Crystal & Symmetry & Case & Functional & Remark & Result & experiment \\
\hline
hcp Ni & - & - & r²SCAN+rVV10 & - & mean atomic volume 10.4 Å3/atom & Ni (Fm-3m): volume 10.94 Å³/atom (diffraction) \\
geikielite (MgTiO3) & R-3 & +2% biaxial strain in the (0001) plane & PBE0 & - & calculated E$_{g}$ 5.79 eV & unstrained MgTiO3 (geikielite, R-3): band gap 3.7 eV \\
β-Ti3Au & Pm-3n & - & LDA & - & mean atomic volume 15.6 Å3/atom & volume 16.54 Å³/atom (diffraction) \\
trigonal SnSi$_{7}$C$_{8}$ & P3m1 & - & PET-OMAD-S (machine-learned potential) & - & mean atomic volume 11.0 Å3/atom & - \\
monoclinic AuTeI & P2$_{1}$/c & - & PBE+D4 & doubtful: it includes the strain energy of another functional's geometry & ΔE$_{f}$ -0.23 eV/atom & - \\
tetragonal Ba$_{2}$GeMoO$_{6}$ & P4/mmm & - & PBE & - & magnetization M 0.09 Bohr magnetons per atom & - \\
trigonal AlB$_{2}$P$_{2}$Sb & P3m1 & under 2.5 GPa & PET-OMat-S+D3(BJ) (machine-learned potential) & - & frequency of the lowest Γ-point optical mode (negative values denote imaginary frequencies) 90.51 1/cm & - \\
tetragonal Ni$_{3}$Pd$_{3}$FeMn & P4mm & - & MACE-MPA-0 (machine-learned potential) & - & mean atomic volume 13.3 Å3/atom & - \\